We ran WC on orthorhombic FePt₂Mn (Pmmm, no. 47) (remark: not the ground state) and found that its density of states within about 0.2 eV of the Fermi level is 1.080 states/eV per atom, its mean Fermi velocity is 3.096 10⁵ m/s, its spin polarisation near the Fermi level is -4.54 % and its largest spin moment on one atom is 3.428 μB.
When cubic Cr₆AlP (Pm3̄, no. 200) is calculated with MS1, the density of states within about 0.2 eV of the Fermi level is 0.630 states/eV per atom.
We ran HSE06 on rhombohedral Cu₆Sn (R3̄m, no. 166) (+0.75% equibiaxial strain in (101̄0)) and found that its density of states within about 0.2 eV of the Fermi level is 0.223 states/eV per atom.
We ran mBEEF on MgGaB4 (P6/mmm) and found that its density of states within about 0.2 eV of the Fermi level is 0.123 states/eV per atom.
We ran rev-vdW-DF2 on trigonal In₃Ag₂Co₂Sb₃ (P3m1, no. 156) (under uniaxial strain of -3.6% in the [11̄00] direction) and found that its density of states within about 0.2 eV of the Fermi level is 0.599 states/eV per atom and its uniaxial stress, positive in tension is -2.037 GPa.
When monoclinic ScZr₅ (Cm, no. 8) (at 1 GPa) is calculated with PBEsol, the density of states within about 0.2 eV of the Fermi level is 0.768 states/eV per atom.
When cubic MnGe (P2₁3, no. 198) (under uniaxial strain of -3% in the [001] direction) is calculated with HSE06, the density of states within about 0.2 eV of the Fermi level is 0.365 states/eV per atom, the spin polarisation near the Fermi level is -15.13 % and the largest spin moment on one atom is 3.034 μB. As measured, unstrained MnGe (B20 cubic, P213) has an ordered moment of 1.83 μB (for Mn, 10 K, neutron powder diffraction).
We ran r2SCAN on monoclinic Ru₃CuAl₄ (P2/m, no. 10) and found that its density of states within about 0.2 eV of the Fermi level is 0.425 states/eV per atom.